DFT results

[r²SCAN] Rb2PdAgF6 (rubidium palladium silver fluoride) [I4/mmm], (100) surface plane, 9.2 Å film (remark: doubtful: it includes the strain energy of another functional's geometry): surface energy σ = 0.4 J m-2
[rVV10] WMoSTe3 [P3m1], substitutional Sc on the Mo site, 1 in 4: calculated energy separation between the highest filled and lowest empty states = 0.000 eV
[DFT-LDA] 1T-chromium ditelluride: net magnetization = 0.8 μB/atom [expt.: saturation moment per atom 0.7 μB (magnetisation)]
[HSE06+D3(BJ)] Bi3SbS2Te4 [Cm]: calculated bandgap = 0.7 eV
[EAM (force field)] W2Ag intermetallic [Fmmm], (001) surface plane, 20.8 Å film: surface energy σ = 3.1 J m-2
[GGA-PBEsol] rock salt scandium(III) nitride (001) [Fm-3m], 9.0 Å film (remark: doubtful: the gap is so narrow that the bands may be crossed or inverted): calculated bandgap = 0.0 eV [expt.: bulk ScN (Fm-3m): band gap 0.9 eV]
[DFT-LDA] Ni4CuAl5 intermetallic [P4/m], neutral antisite Al on the Ni sublattice, 30-atom cell, from the pure elements (remark: doubtful: it includes the strain energy of another functional's geometry): ΔE_f = 1.6 eV
[GGA-PBEsol] SnGeSTe (11-20) [R3m], 6.2 Å film: valence band maximum below the vacuum level = 4.5 eV